First-principles data

Calculations on a sheet of C (-1% uniaxial strain in its plane, at right angles to a shortest lattice vector) with rSCAN yield a work function φ of 4.29 eV.

Calculations on NiPtRu₂ [Cmmm, #65] with LDA yield a near-Fermi-level density of states (DOS, window half-width ≈ 0.2 eV) of 1.611 states/eV per atom and a mean magnitude of the group velocity on the Fermi surface of 3.335 10⁵ m/s.

With SevenNet-l3i5 (machine-learned potential), we obtain for ErNbO4 [I-4m2] an average volume per atom of 15.0 Å^3/atom.

With GGA-PBEsol, we obtain for AgCo [Pmmn] (on the lattice of AgAl) a calculated energy band gap of 0.00 eV.

With GGA-PBE, we obtain for Ga₅CoHf [P4/mmm, #123] ((001) in-plane biaxial strain of -0.5%) a lattice parameter a of 4.133 angstrom, a c of 6.656 angstrom, a mass density of 8.560 g/cm^3, an average nearest-neighbor distance ⟨d_NN⟩ of 2.573 angstrom, a shortest bond length from Co to its first coordination sphere of 2.446 angstrom and a longest Co–X distance (X = first-shell neighbor) of 2.446 angstrom.

With HSE06+D3(BJ)-ATM, we obtain for a 2D slab of Sb₂TaNbS₈ a calculated energy band gap of 0.00 eV.

Calculations on Ta₆CN₂ [C2/m, #12] ((001) in-plane biaxial strain of +1.2%) with GGA-PBEsol yield an average volume per atom of 13.5 Å^3/atom.

Calculations on NaCl-type HoAs ((110) in-plane biaxial strain of +1.5%) with GGA-PBEsol (remark: not the ground state) yield an average volume per atom of 24.1 Å^3/atom. Measurements on unstrained HoAs (Fm-3m) find a volume of 24.02 Å³/atom (diffraction).